First-principles data

* Cs2Pb2Cl3Br3 (P4mm), at 2 GPa: PET-MAD-S 1.6 (machine-learned potential) volume 36 Å³/atom
* FeZnTe2 (P-4m2), +3.6% uniaxial strain along [110], other dimensions held: rev-vdW-DF2 net magnetic moment 0.0 μB/atom
* MnPtAgPb (P$\bar{4}$3m, #215): DFT (PBE) (remark: doubtful: it includes the strain energy of another functional's geometry) energy relative to the F-43m order 6.105 meV/atom
* rutile germania: DFT (r2SCAN) (remark: without LO-TO splitting) highest zone-center phonon frequency 851 cm-1; vs measured: highest zone-centre phonon = 873 cm⁻¹ (rutile-type, 300 K, micro-Raman spectroscopy)
* In4GaAlP6 (Cm): rVV10 (remark: doubtful: it includes the strain energy of another functional's geometry) formation energy -0.3 eV/atom
* CdI2-type nickel dioxide: LDA+U energy relative to the R-3m structure -8.42 meV/atom
* orthorhombic germanium monotelluride: DFT (LDA) (remark: doubtful) volume 25 Å³/atom; vs measured: GeTe (Fm-3m): volume = 27.16 Å³/atom (diffraction)
* InB$_{3}$N$_{4}$ (P$\bar{6}$m2, #187): DFT (r2SCAN) density of states within about 0.2 eV of the Fermi level 0.081 states/eV per atom
* Na$_{2}$Tl$_{2}$Fe$_{2}$O$_{7}$ (P$\bar{3}$m1, #164): PBE+U net magnetic moment 0.5 μB/atom
* TiSi$_{2}$C$_{3}$ (P3m1, #156), (0001) biaxial strain, ε = -1.5%: GLLB-SC calculated smallest direct gap 2.034 eV
* double perovskite Ho$_{2}$MnNiO$_{6}$: PBE+U lattice constant a 5.247 Å, lattice constant b 5.580 Å, lattice constant c 9.159 Å, β of the conventional cell 124.5 °; vs measured: a = 5.21, b = 5.529 Å (295 K, powder X-ray Rietveld, on the paper's own axes)
* purple plague (Al$_{2}$Au) (Fm$\bar{3}$m, #225): EAM (force field) elastic constant C11 48.80 GPa, elastic constant C12 72.59 GPa, elastic constant C44 -35.83 GPa